Computed values

* ordered InSe₀.₇₅S₀.₂₅ (No. 156): PBE+D3(BJ) computed smallest direct gap 0.372 eV
* K2ClBr (R-3m), +1.5% uniaxial strain along [11-20]: HSE06@PBE computed smallest direct gap 5.594 eV
* YSc₂InN₄ (No. 25): HSEsol computed smallest direct gap 1.733 eV
* cubic perovskite PbTiO₃, Pmmm initial structure: HSE03 computed smallest direct gap 2.482 eV
* LaTi₂TaO₈ (No. 119): B3LYP computed smallest direct gap 4.349 eV
* ordered Hf₀.₅Zr₀.₅O₂ (No. 115): PBE0 computed smallest direct gap 6.753 eV
* LiCrTiO4 (Imma), +2.4% biaxial strain in the (010) plane, other dimensions held: PBEsol computed smallest direct gap 1.015 eV
* Pb2SnTiO6 (Fm-3m): HSE03 computed smallest direct gap 3.965 eV
* SrAl₂ZrO₆ (No. 44), at 6 GPa: PBE computed smallest direct gap 3.485 eV
* Al₃As₂Sb (No. 44), under +1.12% shear between [100] and [001]: r2SCAN computed smallest direct gap 1.436 eV
* ordered Zr₀.₇₅Hf₀.₂₅O₂ (No. 115): HSE06@PBE computed smallest direct gap 6.186 eV
* CaH₂ (No. 136): HSE06@PBE computed smallest direct gap 4.119 eV
* Li₂TaNbO₆ (No. 148): HSE06@PBE computed smallest direct gap 4.845 eV
* HfSSe (No. 10), +1.5% equibiaxial strain in (100): GW (G₀W₀@LDA) computed smallest direct gap 1.331 eV
* ScGaAlN₃ (No. 107): MS2 computed smallest direct gap 1.214 eV
* InGa4P5 (I-4): PBEsol computed smallest direct gap 1.507 eV
* BaSrTi₂O₆ (No. 107): PBEsol computed smallest direct gap 1.823 eV; vs measured: BaSrTi2O6 (alloy, Pm-3m): smallest direct gap = 3.96 eV (film, optical transmittance)
* GeBi₂Se₂Te₂, sheet: HSE06@PBE computed smallest direct gap 1.161 eV
* cubic AlSb, +2.4% equibiaxial strain in (111): PBE+D3(BJ) computed smallest direct gap 1.093 eV; vs measured: unstrained AlSb (zincblende, F-43m): smallest direct gap = 2.22 eV
* ordered Sr₀.₅Ca₀.₅H₂ (No. 36), at 2 GPa: PBE+D3(BJ) computed smallest direct gap 2.264 eV
* Ba2SrZr3O9 (Amm2): revPBE computed smallest direct gap 3.495 eV
* BaCdAsF (P4/nmm), +3% uniaxial strain along [001]: GW (G₀W₀@PBE) computed smallest direct gap 1.702 eV
* In3AlP4 (P-43m), +2.4% biaxial strain in the (001) plane: PBE computed smallest direct gap 0.939 eV; vs measured: In3AlP4 (alloy, P63mc): band gap = 2.05 eV (nanostructure, 300 K, cathodoluminescence)
* ilmenite-type LiAsO₃, (0001) plane strained biaxially by +1.6%, remaining dimensions unchanged: HSE06@PBE computed smallest direct gap 5.197 eV